Simulation summary

According to OFR2, Ag2GeMnS4 [I-4] has a highest spin magnetic moment among all atomic sites of 4.228 Bohr magnetons.
According to hybrid DFT (HSE06), the point defect Gd_La (14-fold site) in Ir2La3 [R-3] (sublattice concentration 1/18) (remark: doubtful: it includes the strain energy of another functional's geometry) has a substitution energy of -0.17 eV.
According to DFT (r2SCAN), AgCu3Hg2S4Se4Sn2 [P1] has an excess enthalpy over a mechanical mixture of P1 Cu2HgSnS2Se2 and P1 Ag2HgSnS2Se2 of 7.299 meV per atom.
According to hybrid DFT (HSE06), ClLaSe [Pnma] has an a-axis lattice constant of 7.627 Å, a b-axis length of 4.352 Å, a lattice parameter c of 9.119 Å, a volumetric mass density of 5.559 g/cm3, a mean nearest-neighbor separation of 2.981 Å and a min. internuclear distance of 2.930 Å. When it is measured, a = 7.606, b = 4.335, c = 9.101 Å (on the paper's own axes).
According to DFT (r2SCAN), Mn substituting for Pd in NbPd2 [Immm] (25% Mn) has a near-Fermi-level density of states (DOS, window half-width ≈ 0.4 eV) of 0.644 states/eV per atom, a spin polarization P close to the Fermi level of -12.11 %, a net spin magnetisation per cell of 3.519 Bohr magnetons and a highest spin magnetic moment among all atomic sites of 3.907 Bohr magnetons.
At the DFT (PBEsol) level, ClPrTe [P4/nmm] shows a formation enthalpy of -1.84 eV/atom.
According to DFT (r2SCAN), La6In2Au10Ag3Ga9 [C2] (close pair) has a near-Fermi-level density of states (DOS, window half-width ≈ 0.4 eV) of 0.489 states/eV per atom and a pair interaction energy E_int (negative values indicate attraction) of 0.099 eV.
At the DFT (PBEsol) level, ordered Na0.25Li0.75H3Si2O6 [P1] (remark: doubtful: the cell isn't fully relaxed) shows a theoretical VBM–CBM gap of 5.29 eV.
At the HSE06+D3(BJ) level, a free-standing 2D crystal of ordered HfS1.4Se0.6 [Cm] (thickness 1 layer) shows a theoretical lowest direct bandgap of 1.801 eV and a direction-averaged hole mass mh (harmonic mean) of 0.248 m0.
At the hybrid DFT (HSE06) level, the neutral point defect V_Te in RbTe [Pbam] (calculated in a cell of 32 atoms) shows a theoretical largest Eg near the Fermi energy of 1.750 eV and a theoretical highest occupied to lowest unoccupied eigenvalue gap of 1.750 eV.
At the DFT (PBEsol) level, O2Si [C2] shows a theoretical largest Eg near the Fermi energy of 5.758 eV and a theoretical highest occupied to lowest unoccupied eigenvalue gap of 5.758 eV. Experimentally, O2Si (phase not stated) has a band gap of 9.0 eV (300 K).
According to DFT (PBEsol), CuPd3Pt2 [P4/mmm] has a near-Fermi-level density of states (DOS, window half-width ≈ 0.2 eV) of 1.548 states/eV per atom.